Simulation summary

[GGA-PBEsol] AlB2-type chromium diboride (space group P6/mmm): electronic density of states near the Fermi level (within about 0.4 eV) = 0.679 states/eV per atom, max. atomic spin moment m_s = 1.136 μB; vs lab value: ordered moment = 0.5 μB (for Cr, in a cycloidal order, by neutron scattering, on a very thin sample)
[r²SCAN] Mn2GaLiO6 (space group R3), no spin: unit-cell parameter a = 4.885 Å, cell parameter along the c axis = 12.90 Å, volumetric mass density = 5.279 g/cm3, average nearest-neighbour interatomic distance = 1.845 Å
[BEEF-vdW] Ge6Si5C3 (space group Cm), at 6 GPa: electronic density of states near the Fermi level (within about 0.4 eV) = 0.064 states/eV per atom
[GFN1-xTB (tight binding)] ordered Ga0.8Al0.2As (space group I-4), +1% biaxial strain in the (001) plane (remark: without LO-TO splitting): ω_max(Γ) = 311 cm⁻¹
[WC] antimony trifluoride (space group Fm-3m): calculated min. direct gap = 3.521 eV
[HSE] Rb2KCs3O6 (space group Imm2), +1.2% biaxial strain in the (001) plane: unit-cell parameter a = 6.377 Å, b-axis lattice constant = 12.88 Å, cell parameter along the c axis = 7.266 Å, volumetric mass density = 3.924 g/cm3, average nearest-neighbour interatomic distance = 2.176 Å, shortest Rb–neighbor distance in the first coordination shell = 2.825 Å
[GGA-PBEsol] NiCo2Ru (space group Cm), +3% biaxial strain in the (010) plane: d_max from Co to its first coordination shell = 2.601 Å, ε_zz (z normal to the (010) plane) = -1.635 %
[GGA-PBEsol] trirutile-type Bi2MgO6, +3% uniaxial strain along [110]: volume = 13.1 Å^3/atom
[HSE] Fe2Al2BaO7 (space group P6_3/m), at 4.5 GPa: net magnetic moment μ = 0.83 μB/atom
[EAM (force field)] AgCu7 (space group P-6m2), +0.75% biaxial strain in the (10-10) plane: E_strain = 0.791 meV per atom, mean biaxial stress (tension positive) = 1.327 GPa
[GGA-PBEsol] Ga2Co4MnV (space group R3m), R3m order with 75% unlike pairs: volumetric mass density = 8.774 g/cm3, average nearest-neighbour interatomic distance = 2.425 Å, unit-cell parameter a = 4.002 Å, cell parameter along the c axis = 39.38 Å
[SCAN] antiperovskite tetracobalt nitride, -1% uniaxial strain along [001]: calculated energy gap = 0.00 eV
[B1WC] YSO (space group Cm): calculated min. direct gap = 3.606 eV
[r²SCAN] Pt5Ni (space group P4/mmm) (remark: doubtful): volume = 14.6 Å^3/atom
[r²SCAN] Cu4Ba3Sb4 (space group C2/m), at 4 GPa: unit-cell parameter a = 26.40 Å, b-axis lattice constant = 4.526 Å, cell parameter along the c axis = 4.686 Å, volumetric mass density = 6.945 g/cm3, average nearest-neighbour interatomic distance = 2.783 Å, shortest Sb–neighbor distance in the first coordination shell = 2.532 Å
[r²SCAN] Sn2PdNi (space group P2_1/m): electronic density of states near the Fermi level (within about 0.2 eV) = 0.405 states/eV per atom
[HSE06+D3] Mg2CdI6 (space group C2/m): average electron effective mass = 0.73 m₀
[GW (G0W0@PBEsol)] La2Ba2O5 (space group P2_1/c), +0.75% biaxial strain in the (001) plane: calculated min. direct gap = 5.499 eV
[r²SCAN] Ru2ScSb2 (space group I4/mmm): volume = 20.4 Å^3/atom
[r2SCAN+rVV10] GaNBr (space group C2/m): hole conductivity effective mass (directional harmonic mean) = 0.662 m₀
[GGA-PBEsol] RuCa4O6 (space group R-3c), -1.6% uniaxial strain along [0001]: volume = 12.4 Å^3/atom
[r²SCAN] Cd2Au2ScY (space group P4/mmm), -1.5% biaxial strain in the (110) plane: unit-cell parameter a = 3.676 Å, cell parameter along the c axis = 9.132 Å, volumetric mass density = 10.13 g/cm3, average nearest-neighbour interatomic distance = 2.961 Å, shortest Au–neighbor distance in the first coordination shell = 2.946 Å, d_max from Au to its first coordination shell = 3.676 Å
[GGA-PBEsol] Gd3AlO (space group P-4m2), at 1.5 GPa: net magnetic moment μ = 0.00 μB/atom
[r²SCAN] ordered SnSe0.75Te0.25 (space group Cmmm), -2.4% biaxial strain in the (010) plane: E_strain = 15.63 meV per atom, mean biaxial stress (tension positive) = -3.891 GPa
[r²SCAN] W5NbTa2 (space group Cmmm): unit-cell parameter a = 6.414 Å, b-axis lattice constant = 12.85 Å, cell parameter along the c axis = 6.418 Å, volumetric mass density = 17.25 g/cm3, average nearest-neighbour interatomic distance = 2.773 Å
[MACE-MPA-0 (machine-learned potential)] RuZr2Ge2 (space group P4/mbm), +0.5% uniaxial strain along [110] (remark: doubtful: it relaxed to a cell whose proportions differ from the given one's by over 8%): E_strain = 0.248 meV per atom, uniaxial stress (tension positive) = 0.910 GPa
[GGA-PBEsol] AgCaAsS4 (space group I-4), I-4 order with 78% unlike pairs: volume = 25.3 Å^3/atom
[mBEEF] C16H28CuN2O2 (space group C2/c), -0.75% biaxial strain in the (100) plane: net magnetic moment μ = 0.02 μB/atom
[PET-OMat-S (machine-learned potential)] AlGeP (space group P3m1): bulk elastic modulus = 72 GPa
[MACE-MPA-0 (machine-learned potential)] CuMo5 (space group C2/m) (remark: without LO-TO splitting): ω_max(Γ) = 197 cm⁻¹
[r²SCAN] ordered Hf0.5Ti0.5MoSi2 (space group Pmm2), at 4.5 GPa: calculated energy gap = 0.00 eV
[GGA-PBEsol] MgNaAsI6 (space group P312): bulk elastic modulus = 16 GPa